DFT results

chalcopyrite CdSiAs2
functional: Boltzmann equation in r2SCAN+rVV10
ratio of coherence conductivity κc to total lattice thermal conductivity κL at 300 K (BTE with the r2SCAN functional): 1.54 %
max-to-min anisotropy ratio of the phonon thermal conductivity at 300 K from r²SCAN BTE calculations: 1.13
smallest eigenvalue of the κL tensor at 300 K (r2SCAN-BTE): 6.83 W m⁻¹ K⁻¹
average relative linewidth ⟨Γ/ω⟩ at 300 K from the r2SCAN phonon Boltzmann equation: 1.01 %
mean phonon thermal conductivity κph at 300 K calculated using r2SCAN with van der Waals corrections: 7.41 W m⁻¹ K⁻¹

In3Zr2Sc3 in P63/mcm, (10-10) facet
functional: r2SCAN
surface energy per unit area: 1.27 J m⁻²

Cs2TcF6 in P-3m1
functional: HSE06
calculated minimum direct band gap: 4.50 eV

zinc-blende InAs in F-43m
functional: HSEsol
static dielectric constant: 14.7
experiment: static permittivity 14.9

RhNi5Fe6 in Cmmm
functional: r2SCAN
shear modulus G: 73 GPa
E: 195 GPa

Al6Cu3Co in P3m1, (10-11) facet, NSP calculation
functional: r2SCAN
surface energy per unit area: 1.54 J m⁻²

ScCu2Te3 in C2/m
functional: r2SCAN
E_form: -0.64 eV per atom

ordered Ta0.625Nb0.375 in P4/mmm
functional: r2SCAN
magnetic moment per atom: 0.00 μB per atom

GaBe2CuSe4 in I-4
functional: HSE06
average volume per atom: 19.4 Å³/atom

BaMnPF in P4/nmm
functional: HSE06
average volume per atom: 21.2 Å³/atom
experiment: volume 20.75 Å³/atom (293 K, diffraction)

SbO2F in Cc
functional: r2SCAN
shear modulus G: 68 GPa
E: 155 GPa

Al4CoSr in Pmma
functional: anisotropic Eliashberg theory in r2SCAN
Tc within anisotropic Migdal-Eliashberg theory at the r2SCAN level: 0.0 K